DFT results

According to HISS, a slab model of the (001) surface of YFe4Sn6 (with a thickness of about 9 Å, orientation given in the ordered crystal's own axes) (remark: doubtful) has an E_vac − EF of 4.63 eV.
According to HSE06, neutral v_Mo (site 1 of 2) in La3MoO6 (R-3) (calculated in a cell of 40 atoms) (remark: not the ground state) has a mean outward relaxation of the nearest neighbours around the defect of 0.270 Å and a max. displacement of host atoms of 0.679 Å.
According to rVV10, an ultrathin sheet of ordered ZrS1.5Se0.5 (Pmn21) (2 ML) has a cleavage energy of 0.37 J m⁻².
According to HSE06, the (001) surface of TiVO4 (C2/m) (18.5 Å film) has an E_vac − E_CBM of 5.43 eV.
According to r2SCAN, Ni_Mg in magnesium nitride (Ia-3) (1 of 24 replaced) has a total spin magnetic moment of the cell of 2 μB and a highest spin moment of any atom of 1.464 μB.
According to LDA, Au3Ag4In2 (C2/m) (remark: doubtful: it includes the strain energy of another functional's geometry) has an enthalpy of formation of -0.10 eV atom⁻¹.
At the HSE06 level, the O3-sodium titanium disulfide(11-20) surface (R-3m) (6.9-Å-thick slab) shows an ionisation energy of 3.92 eV.
At the r2SCAN+D3(BJ)-ATM+SOC level, the LaSc2Al2(100) surface (P4/mbm) (4.3-Å-thick slab) shows a density of states within about 0.2 eV of the Fermi energy of 1.426 states/eV per atom.
At the r2SCAN level, Ga_Si in Hf2CSi (P63/mmc) (1 of 8 replaced) shows a density of states within about 0.4 eV of the Fermi energy of 0.327 states/eV per atom.
According to PBEsol, Ti_Fe in magnesium ferrite (P2/m) (1 of 8 replaced) has a unit-cell edge length a of 5.177 Å, a lattice parameter b of 3.093 Å, a lattice constant c of 5.198 Å, a ⟨dNN⟩ (dopant site, 4-fold coordination) of 1.833 Å and a per-atom volume change ΔV/V0 of 0.938 %.
Experiment gives undoped Al2O3 (R-3c) a band gap of 9.0 eV. According to HISS, Ir_Al in Rh2O3(II)-type alumina (1 of 16 replaced) has a computed max. energy gap near EF of 6.273 eV and a computed energy separation between the highest filled and lowest empty states of 6.273 eV.
At the PBEsol level, the Pd4NiAl5(110) surface (P4/mmm) (6.3-Å-thick slab) shows an E_vac − EF of 4.79 eV.
According to r2SCAN, neutral H_i in Zr6AuBi2 (P31m) (calculated in a cell of 27 atoms) has a max. displacement of host atoms of 0.076 Å.
At the r2SCAN+SOC level, the SrCa5Zn6(010) surface (Cmmm) (7.8-Å-thick slab) shows a density of states within about 0.2 eV of the Fermi energy of 0.806 states/eV per atom.
At the r2SCAN level, NiGeP3 (Cc) shows a unit-cell edge length a of 5.279 Å, a lattice parameter b of 10.64 Å, a lattice constant c of 6.134 Å, a density ρ of 4.658 g/cm3, a mean NN distance of 2.255 Å and an angle between the a and c axes of the conventional cell of 111.9 °.
According to PBEsol, a slab model of the (100) surface of MoAl (ca. 8 Å thick) has a computed bandgap energy of 0.00 eV.